Simulation summary

DFT (r2SCAN) run on orthorhombic IrGd2O5 [Immm] finished: D_calc = 9.80 g/cm³, energy above the convex hull of competing phases = 237 meV/atom, cohesive energy = 6.14 eV atom⁻¹, Fermi-level density of states = 0.23 per eV per atom
r²SCAN+U run on monoclinic NiY2SiO6 [C2/c] finished: D_calc = 4.59 g/cm³
r²SCAN+rVV10 run on monoclinic YBO3 finished: D_calc = 4.53 g/cm³, cohesive energy = 7.27 eV atom⁻¹
r²SCAN+rVV10 run on Ba2AgSb [Fm-3m] finished: D_calc = 5.95 g/cm³, energy above the convex hull of competing phases = 48 meV/atom, cohesive energy = 3.47 eV atom⁻¹
OFR2 run on HfMn3Co3Ni [R-3m] finished: D_calc = 9.55 g/cm³, Fermi-level density of states = 0.30 per eV per atom
r²SCAN+rVV10 run on Lu4O5 [C2/m] finished: D_calc = 9.89 g/cm³, energy above the convex hull of competing phases = 78 meV/atom, cohesive energy = 7.17 eV atom⁻¹
DFT (r2SCAN) run on monoclinic TaMg [P2_1/m] finished: D_calc = 8.30 g/cm³, energy above the convex hull of competing phases = 91 meV/atom, cohesive energy = 4.75 eV atom⁻¹, Fermi-level density of states = 0.75 per eV per atom
DFT (r2SCAN) run on ScCr2Zn [P4/nmm] finished: D_calc = 5.61 g/cm³, energy above the convex hull of competing phases = 102 meV/atom, cohesive energy = 3.22 eV atom⁻¹, Fermi-level density of states = 0.37 per eV per atom
DFT (r2SCAN) run on orthorhombic AlSi [Pmma] finished: D_calc = 2.52 g/cm³, energy above the convex hull of competing phases = 59 meV/atom, cohesive energy = 4.07 eV atom⁻¹, Fermi-level density of states = 0.23 per eV per atom
DFT (r2SCAN) run on tetragonal Cr6Ta2Ti [I4_1/amd] finished: D_calc = 9.86 g/cm³, energy above the convex hull of competing phases = 52 meV/atom, cohesive energy = 4.56 eV atom⁻¹, Fermi-level density of states = 0.61 per eV per atom
r²SCAN+U run on Lu2NiO4 [Pbam] finished: D_calc = 9.70 g/cm³, energy above the convex hull of competing phases = 139 meV/atom
DFT (r2SCAN) run on monoclinic RuZnCu2O4 [C2/m] finished: D_calc = 6.33 g/cm³, cohesive energy = 4.36 eV atom⁻¹
DFT (r2SCAN) run on cubic BeIrFe2 [F-43m] finished: D_calc = 11.15 g/cm³, cohesive energy = 5.27 eV atom⁻¹, Fermi-level density of states = 0.516 per eV per atom
r²SCAN+U run on tetragonal Mo2Mg5O8 [I4/mmm] finished: D_calc = 4.71 g/cm³, energy above the convex hull of competing phases = 124 meV/atom
DFT (r2SCAN) run on cubic Ca2Ge [Fm-3m] finished: D_calc = 2.75 g/cm³, energy above the convex hull of competing phases = -75 meV/atom, cohesive energy = 3.41 eV atom⁻¹
DFT (r2SCAN) run on monoclinic CrVGe2 [P2_1/m] finished: D_calc = 6.63 g/cm³, energy above the convex hull of competing phases = 112 meV/atom, cohesive energy = 4.04 eV atom⁻¹, Fermi-level density of states = 0.27 per eV per atom
DFT (r2SCAN) run on monoclinic Ga5Cu2O2N [Cc] finished: D_calc = 6.32 g/cm³, energy above the convex hull of competing phases = 76 meV/atom, cohesive energy = 4.05 eV atom⁻¹, Fermi-level density of states = 0.11 per eV per atom
DFT (r2SCAN) run on monoclinic V3Ti3ScMgN8 [Cm] finished: D_calc = 5.20 g/cm³, energy above the convex hull of competing phases = 31 meV/atom, cohesive energy = 6.14 eV atom⁻¹, Fermi-level density of states = 0.15 per eV per atom
DFT (r2SCAN) run on monoclinic Cr7Zr8Si15 [C2] finished: D_calc = 5.54 g/cm³, cohesive energy = 5.23 eV atom⁻¹, Fermi-level density of states = 0.311 per eV per atom
DFT (r2SCAN) run on monoclinic Be2Zn3O5 [P2_1] finished: D_calc = 5.14 g/cm³, energy above the convex hull of competing phases = 38 meV/atom, cohesive energy = 4.76 eV atom⁻¹
DFT (r2SCAN) run on hexagonal Ga3NiO3 [P6_3/m] finished: D_calc = 5.87 g/cm³, energy above the convex hull of competing phases = 530 meV/atom, cohesive energy = 4.17 eV atom⁻¹
DFT (r2SCAN) run on tetragonal MgS [I4cm] finished: D_calc = 1.84 g/cm³, cohesive energy = 3.91 eV atom⁻¹ [observed: MgS (Fm-3m): cohesive energy 4.04 eV per atom (with the zero-point energy taken out); MgS (cubic, Fm-3m): density 2.68 g/cm³ (298 K)]
DFT (r2SCAN) run on cubic Tm4Se3S3 [I2_13] finished: D_calc = 6.46 g/cm³, energy above the convex hull of competing phases = 30 meV/atom
r²SCAN+rVV10 run on monoclinic TiPt2SiS6 [C2/m] finished: D_calc = 5.28 g/cm³, energy above the convex hull of competing phases = 148 meV/atom, cohesive energy = 4.78 eV atom⁻¹
r²SCAN+U+rVV10 run on FeRhO2(SO4) [P21/c] finished: D_calc = 4.97 g/cm³, energy above the convex hull of competing phases = 50 meV/atom, Fermi-level density of states = 0.13 per eV per atom
DFT (r2SCAN) run on rhombohedral NbZr2MgO3N3 [R3] finished: D_calc = 5.35 g/cm³, energy above the convex hull of competing phases = 115 meV/atom, cohesive energy = 6.56 eV atom⁻¹
DFT (r2SCAN) run on orthorhombic Ni2FeSi3 [Pnma] finished: D_calc = 6.02 g/cm³, energy above the convex hull of competing phases = 39 meV/atom, cohesive energy = 5.04 eV atom⁻¹, Fermi-level density of states = 0.26 per eV per atom
DFT-PBEsol run on Ti3VB4 [Pm] finished: D_calc = 4.94 g/cm³, energy above the convex hull of competing phases = 13 meV/atom, Fermi-level density of states = 0.48 per eV per atom
r²SCAN+rVV10 run on tetragonal GaAgGe2As4 [I-4] finished: D_calc = 5.56 g/cm³, energy above the convex hull of competing phases = 65 meV/atom, cohesive energy = 3.40 eV atom⁻¹, Fermi-level density of states = 0.01 per eV per atom
r²SCAN+rVV10 run on PtSeO5 [P3] finished: D_calc = 6.34 g/cm³, energy above the convex hull of competing phases = 75 meV/atom, cohesive energy = 3.86 eV atom⁻¹
r²SCAN+U+rVV10 run on BaMnSc2S5 [P21/m] finished: D_calc = 3.53 g/cm³, energy above the convex hull of competing phases = 22 meV/atom
DFT (r2SCAN) run on A15 GaNb3 finished: D_calc = 8.40 g/cm³, energy above the convex hull of competing phases = 45 meV/atom, cohesive energy = 5.77 eV atom⁻¹, Fermi-level density of states = 1.55 per eV per atom